PBEsol gives MgIn2GeO6 [R-3] a Θ<sub>D</sub> (elastic) of 529.9 K.
HSE06 predicts that MgCd<sub>2</sub>ZnSO<sub>3</sub> [Pm, No. 6] (+1.6% uniaxial strain along [010]) has a unit cell dimension a of 5.619 Å, a b-axis lattice constant of 3.650 Å, a c lattice constant of 6.201 Å, a density of 5.153 g cm⁻³, an average nearest-neighbor distance of 2.081 Å and a minimum first-shell coordination distance d<sub>min</sub> of Mg of 1.989 Å.
optB88-vdW predicts that In<sub>3</sub>ScAl<sub>2</sub>Sb<sub>6</sub> [Pmm2, No. 25] (remark: doubtful: it includes the strain energy of another functional's geometry) has an E<sub>f</sub> of -0.18 eV per atom.
SG4 predicts that Mg3Au2In [P4/mmm] has a V/N of 18.8 A^3/atom.
PBEsol predicts that Pd [Fm-3m, No. 225] (+0.8% biaxial strain in the (110) plane) has a V/N of 14.7 A^3/atom. Experimentally, unstrained Pd (Fm-3m) has a volume of 14.71 Å³/atom (diffraction).
HSE06 gives Ag<sub>2</sub>FeBr<sub>4</sub> [Cmmm, No. 65] a magnetic moment per atom of 0.57 μB per atom.
LDA predicts that PdCu [R-3m, No. 166] has a density of states within about 0.2 eV of the Fermi energy of 0.469 states/eV per atom, an average band velocity magnitude at E<sub>F</sub> of 6.234 10⁵ m/s, a free-carrier plasma energy averaged over all directions of 6.562 eV, an ω<sub>p</sub> (basal plane) of 6.918 eV, a free-carrier plasma energy in the c direction of 5.785 eV and a direction-averaged ρλ of 8.314 10⁻¹⁶ Ω m².
vdW-DF3-opt1 predicts that PdAg [P-6m2, No. 187] has a calculated band-gap energy of 0.00 eV.
r2SCAN gives ScGeNO<sub>2</sub> [Imma, No. 74] an E<sub>f</sub> of -1.86 eV per atom.
PET-OMAD-S (machine-learned potential) gives ScRhCuMg [F-43m] a longitudinal wave velocity of the polycrystalline aggregate of 4.988 km/s, a shear sound speed (polycrystalline) of 2.419 km/s and a Θ<sub>D</sub> (elastic) of 324.4 K.
TASK gives Au<sub>2</sub>CdSiTe<sub>4</sub> [I-4, No. 82] (on the lattice of Au2ZnSiTe4) a calculated band-gap energy of 0.64 eV.
HISS gives MgGa<sub>2</sub>Se<sub>4</sub> [P-42m, No. 111] (remark: without LO-TO splitting) a highest optical phonon frequency at Γ of 301 cm-1.